Experimentally, GaAgO2 (delafossite, R-3m) has a bulk modulus of 172 GPa (powder, high-pressure X-ray diffraction).
Q: What does PBEsol give for GaAgO₂ (C2/m, no. 12)?
A: The bulk modulus is 156 GPa.